{"formula": "KLaHf2O6", "sg": "Amm2", "case": "at 8 GPa", "xc": "DFT (PBEsol)", "length of lattice vector a [angstrom]": 8.128, "b-axis lattice constant [angstrom]": 5.663, "unit cell dimension c [angstrom]": 5.664, "density [g/cc]": 8.039, "average nearest-neighbor distance [angstrom]": 2.163}
{"formula": "cubic Na2O (disodium oxide)", "sg": "Pn-3m, no. 224", "xc": "RPBE", "lowest ω_opt(Γ) (< 0 if imaginary) [cm-1]": 15.21}
{"formula": "wurtzite indium(III) antimonide", "case": "shear strain of +1.5% between the [0001] and [11-20] directions", "xc": "r2SCAN meta-GGA", "lowest ω_opt(Γ) (< 0 if imaginary) [cm-1]": 31.63}
{"formula": "tetragonal Ba2FeMoO6 (barium ferromolybdate)", "sg": "P4/mmm, no. 123", "case": "ordered P4/mmm structure with 67% unlike-atom pairs", "xc": "DFT (PBEsol)", "density [g/cc]": 6.692, "average nearest-neighbor distance [angstrom]": 2.128}
{"formula": "hexagonal KMgSb", "sg": "P63mc, no. 186", "xc": "PET-OMat-S (machine-learned potential)", "ΔE_f [eV/atom]": -0.41}
{"formula": "cubic Ba2ZrPbO6", "sg": "Fm-3m, no. 225", "xc": "DFT (PBE)", "theoretical smallest valence-to-conduction band gap at the same k-point [eV]": 2.443}
{"formula": "tetragonal ordered Ba0.5Sr0.5ZrO3", "sg": "P4/mmm, no. 123", "case": "under 6 GPa pressure", "xc": "DFT (PBE)", "theoretical E_g [eV]": 3.42}
{"formula": "cubic Ta2ReRu", "sg": "Fm-3m, no. 225", "xc": "DFT (PBE)", "average DOS within approximately ±0.2 eV of the Fermi level [states/eV per atom]": 0.678, "average v_F [10⁵ m/s]": 4.426}
{"formula": "cubic LaCoO3", "sg": "Pm-3m", "case": "at 7.5 GPa", "xc": "DFT (PBEsol)", "average DOS within approximately ±0.2 eV of the Fermi level [states/eV per atom]": 0.805, "near-E_F spin polarization [%]": -79.84}
{"formula": "monoclinic ordered In0.8Ga0.2As0.4Sb0.6", "sg": "Cm, no. 8", "case": "+1.5% isotropic strain within the (100) plane", "xc": "PET-OMAD-S (machine-learned potential)", "strain energy [meV atom⁻¹]": 3.548, "mean in-plane normal stress in the tension-positive convention [GPa]": 1.219}
{"formula": "alpha-SnSe", "sg": "Pnma", "experiment": "hole mass 0.2 m_e (orthorhombic Pnma (layered, black-phosphorus-like), Shubnikov-de Haas oscillations)", "xc": "DFT (PBE)", "hole effective mass m_h* harmonically averaged over directions [m₀]": 0.247}
{"formula": "trigonal ordered GaP0.5As0.5", "sg": "P3m1, no. 156", "case": "ordered P3m1 structure with 33% unlike-atom pairs", "xc": "GFN1-xTB (tight binding)", "atomic volume [Å3/atom]": 23.2}
{"formula": "MgCdHF3", "sg": "Cmcm", "xc": "optB88-vdW", "electron effective mass m* [m₀]": 0.99}
{"formula": "monoclinic Bi3As", "sg": "Cm, no. 8", "xc": "AM05", "atomic volume [Å3/atom]": 31.6}
{"formula": "AlIn3Sb2P2", "sg": "Cmm2", "case": "at 3 GPa", "xc": "PET-MAD-S 1.6 (machine-learned potential)", "atomic volume [Å3/atom]": 27.2}
{"formula": "trigonal LaSbIn2O6", "sg": "P-3m1, no. 164", "xc": "MACE-MPA-0+D3(BJ) (machine-learned potential)", "lowest ω_opt(Γ) (< 0 if imaginary) [cm-1]": -138.1}
{"formula": "trigonal SnWS3Se", "sg": "P3m1, no. 156", "xc": "r2SCAN meta-GGA", "remark": "doubtful: so small a gap may close between the k-points", "theoretical E_g [eV]": 0.02}
{"formula": "trigonal ordered Mg0.5Cd0.5S0.5Se0.5", "sg": "P3m1, no. 156", "xc": "DFT (PBE)", "lowest ω_opt(Γ) (< 0 if imaginary) [cm-1]": 58.34, "average ε_∞": 5.438, "orientationally averaged refractive index in the long-wavelength limit": 2.332}
{"formula": "3C-silicon carbide", "sg": "F-43m, no. 216", "case": "+1% isotropic strain within the (001) plane", "experiment": "unstrained SiC (cubic, F-43m): density 3.2 g/cm³ (298 K)", "xc": "DFT (PBEsol)", "density [g/cc]": 3.175, "average nearest-neighbor distance [angstrom]": 1.896, "shortest Si–X distance (X in the first shell) [angstrom]": 1.896, "distance from silicon to the furthest atom in its first coordination sphere [angstrom]": 1.896, "(001) out-of-plane strain [%]": -0.713}
{"formula": "SnSiO4", "sg": "Cmmm", "xc": "DFT-LDA", "remark": "without LO-TO splitting", "highest Γ-point phonon frequency [cm-1]": 847}
{"formula": "NaI3", "sg": "I4/mmm", "xc": "vdW-DF", "average v_F [10⁵ m/s]": 5.514}
{"formula": "MnFeO3", "sg": "R3c", "xc": "DFT (PBEsol)", "remark": "doubtful", "average DOS within approximately ±0.2 eV of the Fermi level [states/eV per atom]": 0.517, "near-E_F spin polarization [%]": -55.61}
{"formula": "Ca2CuO2Br2", "case": "isolated sheet, biaxial strain ε_∥ = +2.4%", "xc": "DFT-LDA", "lowest ω_opt(Γ) (< 0 if imaginary) [cm-1]": 57.00}
{"formula": "Pt (platinum)", "experiment": "shear modulus 64 GPa (approximate, depends on sample preparation), Young's modulus 165 GPa (fcc, 298 K, annealed), C11 347 GPa (cubic, single crystal, 298 K), C12 254 GPa (fcc)", "xc": "DFT (PBE)", "average DOS within approximately ±0.2 eV of the Fermi level [states/eV per atom]": 1.867, "average v_F [10⁵ m/s]": 4.136, "arithmetic mean of the Voigt and Reuss shear moduli [GPa]": 60.45, "Young's modulus E in the Hill approximation [GPa]": 167.9, "elastic stiffness constant C11 [GPa]": 313.8, "elastic stiffness constant C12 [GPa]": 221.1}